When PbTiO3 (Amm2) (constrained to the PbZrO3 lattice) is calculated with PBE0, the calculated Eg^dir is 4.815 eV.

We ran HSE06@PBE on ordered Mg0.25Zn0.75O (Amm2) (-2.4% uniaxial strain parallel to [010]) and found that its calculated Eg^dir is 2.980 eV. When Mg0.25Zn0.75O (alloy, P63mc) is measured, the band gap is 3.83 eV (film, optical absorption).

When 2H-SiC is calculated with DFT-HSE06, the calculated Eg^dir is 5.019 eV. When SiC (cubic, F-43m) is measured, the smallest direct gap is 6.0 eV (300 K).

When ordered W0.5Mo0.5S2 (P-6m2) is calculated with HSEsol, the calculated Eg^dir is 2.079 eV. In experiments on W0.5Mo0.5S2 (alloy, P63/mmc), the smallest direct gap is 1.92 eV (80 K, reflectance).

When ordered Zn0.5Cd0.5S0.5Se0.5 (Pm) (+2% axial strain along [010] at fixed cross-section) is calculated with GLLB-SC, the calculated Eg^dir is 1.901 eV. Experimentally, Zn0.5Cd0.5S0.5Se0.5 (wurtzite, P63mc) has a band gap of 2.45 eV (film, 300 K, optical transmission).

When HfSSe (P2/m) ((100) in-plane biaxial strain of +3%) is calculated with B3LYP, the calculated Eg^dir is 1.987 eV.

When Si3GeN4SeO (P1) ((100) in-plane biaxial strain of -0.75%) is calculated with DFT-r2SCAN, the calculated Eg^dir is 4.276 eV.

We ran r2SCAN+D3(BJ) on SiO2 (I-4) ((110) in-plane biaxial strain of +1.5%) and found that its calculated Eg^dir is 6.183 eV. In the lab, unstrained SiO2 (P42/mnm) shows an optical gap of 8.75 eV (single crystal, 290 K, optical absorption threshold).